crystal & symmetry & case & expt. & functional & remark & result \\
\hline
Al1 F6 Ir1 & R3̄ & - & - & GGA-PBEsol & - & effective mass of electrons 3.23 mₑ \\
Cd1 Cu4 Ge2 S4 Te4 Zn1 & P1 & - & - & r²SCAN & - & ΔEf -0.4 eV per atom \\
Ga2S2Te & - & As substituting for Te in a sheet, 1 in 12 & - & r²SCAN & doubtful & WF 5.4 eV \\
roterbärite (CuPdBiSe₃) & - & - & - & r2SCAN+D3(BJ)-ATM & - & ΔEf -0.4 eV per atom \\
Rh2O3(II)-type alumina & - & Se(Al) defect, 1 in 16 & - & HSE & - & substitution energy E_sub 10.3 eV \\
Ruddlesden-Popper barium orthostannate & I4/mmm & C(O) defect (next to 1 Sn), 5% C & - & HSE & - & calculated maximum gap around the Fermi energy 2.540 eV; calculated energy gap between occupied and unoccupied states 2.540 eV; total spin magnetic moment of the cell 2 μ_B; largest atomic spin magnetic moment 1.194 μ_B \\
La2 Mg1 Zn3 & P4/mmm & - & - & r2SCAN+D3(BJ) & - & mean atomic volume 23 Å³ per atom \\
Bi2 Ge1 Te4 & R3̄m & Re(Bi) defect, 1 in 8 & undoped Bi2 Ge1 Te4 (R-3m): band gap = 0.2 eV & HISS & - & calculated maximum gap around the Fermi energy 0.352 eV; calculated energy gap between occupied and unoccupied states 0.352 eV; total spin magnetic moment of the cell 2 μ_B; largest atomic spin magnetic moment 1.581 μ_B \\
As4 Ga5 P1 & Imm2 & (100) surface, 4.0 Å film & - & LDA & doubtful: it includes the strain energy of another functional's geometry & γ_surf 0.7 J/m^2 \\
Pd5Sn & R32 & (10-10) surface, 6.9 Å film & - & HSE & doubtful: it includes the strain energy of another functional's geometry & γ_surf 1.5 J/m^2 \\
In1 Pt2 Sc2 & P4/mbm & (100) surface, 11.3 Å film & - & BEEF-vdW & doubtful & average DOS within approximately ±0.2 eV of the Fermi level 0.559 states/eV per atom \\
F1 K1 O6 Te3 & R3̄ & neutral V(F) defect, 44-atom cell & - & HSE & - & calculated maximum gap around the Fermi energy 2.691 eV; calculated energy gap between occupied and unoccupied states 0.558 eV; total spin magnetic moment of the cell 1 μ_B; largest atomic spin magnetic moment 0.032 μ_B \\
Fe11 Si5 & Pm3̄m & Co(Fe) defect (next to 3 Fe and 5 Si), 1 in 22 & - & MACE-MPA-0 (machine-learned potential) & - & substitution energy E_sub -0.2 eV \\
Mg1 Te5 Zn4 & I4̄m2 & Al(Zn) defect (site 1 of 2), 1 in 12 & - & HSE & doubtful: it includes the strain energy of another functional's geometry & substitution energy E_sub 1.7 eV \\
wurtzite magnesium telluride & P6₃mc & Rh(Mg) defect, 1 in 18 & - & WC & doubtful: it includes the strain energy of another functional's geometry & substitution energy E_sub 3.7 eV \\
Ge1 Sc1 Se3 & Cmc2₁ & freestanding sheet, 2 layers & - & vdW-DF-C09 & - & average DOS within approximately ±0.2 eV of the Fermi level 0.290 states/eV per atom \\
lithium peroxide & P4₂/mnm & Na(Li) defect, 1 in 16 & undoped LiO (P63/mmc): optical gap = 3.0 eV (powder, 295 K, UV/Vis diffuse reflectance) & DD-PBE0 & - & calculated maximum gap around the Fermi energy 7.963 eV; calculated energy gap between occupied and unoccupied states 7.963 eV \\
Ag2 Au2 Sr1 & I4/mmm & In(Ag) defect, 1 in 10 & - & rev-vdW-DF2 & - & average DOS within approximately ±0.4 eV of the Fermi level 0.373 states/eV per atom \\
Mo1 N2 Ta1 & P6̄m2 & - & - & GGA-PBEsol & - & lowest optical-branch frequency at the BZ center (negative for an imaginary mode) 117.7 cm-1 \\
Ge1 Ni14 V1 & P4/mmm & neutral v(Ni) defect (site 1 of 5), 32-atom cell & - & PBEsol+DMFT & - & largest long-lived d-shell local moment in the paramagnetic state 0.363 μ_B; maximum instantaneous local moment of a d shell 1.908 μ_B \\
Mg1 Mn2 Rh3 & P4/mmm & (101) surface, 11.4 Å film & - & LDA & - & average DOS within approximately ±0.2 eV of the Fermi level 0.939 states/eV per atom; degree of spin polarisation around EF 50.86 %; largest atomic spin magnetic moment 3.765 μ_B \\
As1 Au1 Sr1 & P6̄m2 & (112̄0) surface, 6.6 Å film & - & r²SCAN & - & WF 3.6 eV \\
Ba4 Mg3 Zn1 & P4/mmm & Ga(Zn) defect, 1 in 4 & - & r2SCAN+SOC & doubtful: it includes the strain energy of another functional's geometry & substitution energy E_sub -0.5 eV \\
Al3 Au1 Ir2 Zr3 & P6̄2m & - & - & PET-MAD-S 1.6 (machine-learned potential) & without LO-TO splitting & highest optical phonon frequency at Γ 319 cm-1 \\
Au3Ag2In & P-6m2 & (11-20) surface, 5.9 Å film & - & HSE12s & doubtful: it includes the strain energy of another functional's geometry & γ_surf 0.7 J/m^2 \\
Al2 Mo4 Ta1 W1 & R3̄m & Hf(Ta) defect, 1 in 4 & - & HSE & - & average DOS within approximately ±0.4 eV of the Fermi level 0.787 states/eV per atom \\
Ag6 Au5 Sn1 & Immm & (001) surface, 6.1 Å film & - & GGA-PBEsol & doubtful & average DOS within approximately ±0.2 eV of the Fermi level 0.332 states/eV per atom \\
NiRhF6 & P312 & (11-20) surface, 9.5 Å film & - & HISS & - & net spin moment 0.4 Bohr magnetons per atom \\
SrW2O6 & C2/m & neutral W vacancy, 27-atom cell & - & r2SCAN+rVV10 & - & calculated maximum gap around the Fermi energy 3.959 eV; calculated energy gap between occupied and unoccupied states 3.959 eV \\
Au6 Mg1 Zn5 & Immm & (001) surface, 13.1 Å film & - & GGA-PBEsol & - & γ_surf 1.0 J/m^2 \\
Mo4 Ta1 W2 & I4mm & neutral W(Ta) defect, 35-atom cell, from the pure elements & - & rev-vdW-DF2 & doubtful: it includes the strain energy of another functional's geometry & E_form 0.4 eV \\
Mn1 O6 Pt3 & Cmmm & neutral V(Pt) defect (6-fold site), 30-atom cell, from the pure elements & - & HSE & not the ground state; doubtful: it includes the strain energy of another functional's geometry & E_form 3.9 eV \\